Calculated properties

Task: estimate the r2SCAN+D3(BJ) result for S in C2/m, no. 12 (at 4 GPa).
Answer: average volume per atom 20.1 A^3/atom
When S (Fddd) at ambient pressure is measured, the volume is 25.52 Å³/atom (diffraction).

Task: estimate the DFT-HSE06 result for Cs₂InSb in P2₁/m, no. 11 (+1% uniaxial strain parallel to [010]).
Answer: average volume per atom 50.3 A^3/atom

Q: What does MACE-MPA-0 (machine-learned potential) give for Sc₆TaO₁₂ in R3̄, no. 148?
A: The Hill-averaged shear modulus G_H is 70.13 GPa, the isotropic Young's modulus in the Voigt–Reuss–Hill (VRH) scheme is 183.6 GPa, the C11 is 246.6 GPa, the C12 is 116.5 GPa, the C13 is 109.9 GPa and the C33 is 274.6 GPa.

Task: estimate the PET-OMAD-S+D3(BJ) (machine-learned potential) result for Cd₃Zn₅Te₈ in R3m, no. 160 (remark: without LO-TO splitting).
Answer: highest Γ-point phonon frequency 205 cm^-1

Q: What does PET-OMat-S (machine-learned potential) give for Co₃Ru₇ in C2/m, no. 12?
A: The softest optical mode frequency at q = 0 (negative if unstable) is 119.7 cm^-1.

Task: estimate the optB88-vdW result for Mo₃Au₅ in Cmmm, no. 65.
Answer: electronic density of states near the Fermi level (within about 0.2 eV) 0.990 states/eV per atom

Q: What does optB88-vdW give for AlB2-type U₂Ti?
A: The electronic density of states near the Fermi level (within about 0.2 eV) is 1.532 states/eV per atom and the Fermi-surface average of v_F is 2.129 10⁵ m/s.

Task: estimate the optB86b-vdW result for HfZr3Sn2As2 in P3m1.
Answer: formation enthalpy -0.78 eV/atom

Q: What does DFT (LDA) give for ScSiS3 in P-31m?
A: The C33 is 44.65 GPa, the C44 is 10.34 GPa and the Voigt-Reuss-Hill Poisson ratio ν_VRH is 0.247.

Q: What does DFT-r2SCAN give for RhCoPtAl in Pmmm, no. 47 (moments aligned ↑↑↓) (remark: doubtful: it relaxed to a cell whose proportions differ from the given one's by over 8%)?
A: The net magnetic moment μ is 0.23 μB/atom.

Task: estimate the DFT (LDA) result for KCuSe in P4/nmm, no. 129 (remark: doubtful: the gap is so narrow that the bands may be crossed or inverted).
Answer: computed band gap 0.11 eV

Q: What does sX-LDA give for Sn3Ge5Se8 in Cm (Cm order with 25% unlike pairs)?
A: The computed E_g (direct) is 1.131 eV.

Task: estimate the DFT-r2SCAN result for Nb₃Co₈Pt in P3m1, no. 156 (at 6 GPa).
Answer: net magnetic moment μ 1.07 μB/atom

Task: estimate the DFT-PBEsol result for CrNi4Au3 in I4/mmm (on the lattice of CrPt4Au3).
Answer: average nearest-neighbor distance 2.746 Å and ⟨d⟩ from the Ni site to its 12 NNs 2.796 Å

Q: What does TASK give for Sc₂Cu₆Ge in C2/m, no. 12 (at 3 GPa)?
A: The electronic density of states near the Fermi level (within about 0.2 eV) is 0.433 states/eV per atom.

Task: estimate the rVV10 result for Li₂ReCl₆ in P3̄1m, no. 162 (remark: not the ground state; without LO-TO splitting).
Answer: highest Γ-point phonon frequency 325 cm^-1

Task: estimate the PET-OMat-S (machine-learned potential) result for Ti₂CdCl₄ in C2/m, no. 12 (in the unit cell of Ti₂CdBr₄) (remark: doubtful: it relaxed to a cell whose proportions differ from the given one's by over 8%).
Answer: Hill-averaged shear modulus G_H 5.12 GPa, isotropic Young's modulus in the Voigt–Reuss–Hill (VRH) scheme 10.64 GPa, Voigt-Reuss-Hill Poisson ratio ν_VRH 0.039, polycrystalline longitudinal sound velocity 2.027 km/s, isotropic aggregate V_S 1.404 km/s and Debye temperature (elastic) 143.3 K

Q: What does MACE-MPA-0 (machine-learned potential) give for UB₂C in R3̄m, no. 166?
A: The formation enthalpy is -0.43 eV/atom.

Q: What does LAK give for Cd₄Sn₄S₂Te₅Se in P2/m, no. 10 (in the unit cell of Pb₄Sn₄S₂Te₅Se)?
A: The computed band gap is 0.00 eV.

Q: What does LAK give for HfRe₂S₃Se₂Te in Cm, no. 8?
A: The computed band gap is 0.42 eV.

Q: What does rev-vdW-DF2 give for Sn₅Ge₃O₈ in P4mm, no. 99 (-1.2% equibiaxial strain in (001))?
A: The out-of-plane strain ε_⊥ for the (001) orientation is 0.846 %.

Q: What does DFT-HSE06 give for CuCd2GaTe4 in I-42m?
A: The unit cell dimension a is 6.287 Å, the lattice constant c is 12.70 Å, the calculated density is 5.747 g/cc and the average nearest-neighbor distance is 2.685 Å.

Task: estimate the DFT-HSE06 result for Ca2Pb2SbPAs2 in P1.
Answer: computed E_g (direct) 0.720 eV

Task: estimate the PET-OMat-S (machine-learned potential) result for V8N in P42/mnm.
Answer: C44 44.18 GPa, Voigt-Reuss-Hill Poisson ratio ν_VRH 0.366, polycrystalline longitudinal sound velocity 6.572 km/s, isotropic aggregate V_S 3.018 km/s and Debye temperature (elastic) 435.2 K